Calculated properties

crystal, symmetry, case, theory, remark, result, experiment
Ti-Co-Ni compound Ti₃Co₂Ni, "C2/c, #15", -, r²SCAN, -, distance from nickel to the closest atom in its first coordination shell 2.416 Å; distance from nickel to the furthest atom in its first coordination sphere 2.951 Å, -
MnAgIn2Te4, I-42m, "+3% biaxial strain in the (001) plane, other dimensions held", HSE, -, total magnetic moment per atom 0.54 μ_B/atom, -
SiH4, I-43m, -2.4% biaxial strain in the (111) plane, DFT-LDA, doubtful, CBM effective mass 0.67 m0, -
Mn-Co compound MnCo₃, "P4/mmm, #123", -, r²SCAN, -, total magnetic moment per atom 2.21 μ_B/atom, "Co0.75Mn0.25 (alloy, Fm-3m): saturation moment per atom = 0.5 μB (magnetisation)"
calcium carbide (CaC₂), "I4/mmm, #139", (110)-plane biaxial strain: -3.6%, GGA-PBEsol, doubtful, CBM effective mass 0.39 m0, -
strontium calcium titanium oxide (SrCaTi₄O₁₀), "P1, #1", "ε_biax = -3% in the (100) plane, all other strains zero", r²SCAN, doubtful, hole eff. mass (directional harmonic avg.) 1.265 m0, -
ZrTi₃Pt₄In₂Sb₂, "C2, #5", -, HSE, -, calculated Eg^dir 1.279 eV; hole eff. mass (directional harmonic avg.) 0.650 m0, -
Sn₂BO₃Br, "P321, #150", -, MACE-MPA-0 (machine-learned potential), -, volume per atom 19.6 Å^3/atom, -
Ta2Au2C, R-3m, -, MACE-MPA-0 (machine-learned potential), -, softest optical mode frequency at q = 0 (negative if unstable) 41.07 cm-1, -
Ru3Ag2Co2, C2/m, -, N12, -, density of states N(E) averaged over approximately EF ± 0.2 eV 1.218 states/eV per atom; spin polarization ratio near the Fermi energy -15.11 %; largest single-site spin moment (m_max) 1.202 Bohr magnetons, -
Pr-Ag-Al compound PrAgAl₃, "I4mm, #107", (100)-plane biaxial strain: +0.75%, r²SCAN, -, calculated bandgap 0.00 eV, -
PbSiOSe₂, "P2₁2₁2₁, #19", -, r2SCAN+rVV10, -, heat of formation -1.28 eV/atom, -
Y-Ag compound YAg, "Cmcm, #63", -, HSE12s, -, K0 61 GPa, "YAg (Pm-3m): bulk modulus = 70.1 GPa (single crystal, from measured single-crystal elastic constants)"
Mg2Hg3Te5, I-4m2, -, revM06, -, calculated bandgap 2.32 eV, -
Nb-Pt-Pd compound Nb₂PtPd₃, "Pmm2, #25", (100)-plane biaxial strain: -1.5%, PET-OMAD-S (machine-learned potential), -, ΔE vs. the undeformed cell 7.041 meV atom⁻¹; mean in-plane stress (negative in compression) -4.745 GPa, -
Pb2MgSnSe2S2, Pm, -, PET-MAD-S 1.6 (machine-learned potential), -, volume per atom 25.5 Å^3/atom, -
La2YBiSb, Pmc21, -, r²SCAN, -, heat of formation -1.13 eV/atom, -
rutile VO2, P42/mnm, -, HSE12s, -, total magnetic moment per atom 0.33 μ_B/atom, -
potassium sodium uranium bromide (K₂NaUBr₆), "Fm3̄m, #225", -, GGA-PBEsol, without LO-TO splitting, maximum zone-center phonon frequency (no LO-TO splitting) 190 cm-1, -
Hg5Se4Te, P3m1, "-1.5% uniaxial strain along [0001], other dimensions held", r²SCAN, -, average nearest-neighbor distance ⟨dNN⟩ 2.683 Å; distance from tellurium to the closest atom in its first coordination shell 2.782 Å; distance from tellurium to the furthest atom in its first coordination sphere 2.839 Å, -
CoPtPd2Si5, P3m1, +1.5% uniaxial strain along [0001], rev-vdW-DF2, -, density of states N(E) averaged over approximately EF ± 0.2 eV 0.370 states/eV per atom, -
titanium chromium antimonide (Ti₆CrSb₂), "Amm2, #38", 12 GPa, r²SCAN, "doubtful: the average over energy may be far from the value at the Fermi level itself, and can even change the other way", density of states N(E) averaged over approximately EF ± 0.2 eV 0.978 states/eV per atom, -
Ba2DySbO6, Fm-3m, -, DFT-LDA, -, total magnetic moment per atom 0.50 μ_B/atom, -
CuBiS2, I-42d, -, PET-OMAD-S (machine-learned potential), -, volume per atom 23.5 Å^3/atom, CuBiS2 (Pnma): volume = 21.81 Å³/atom (diffraction)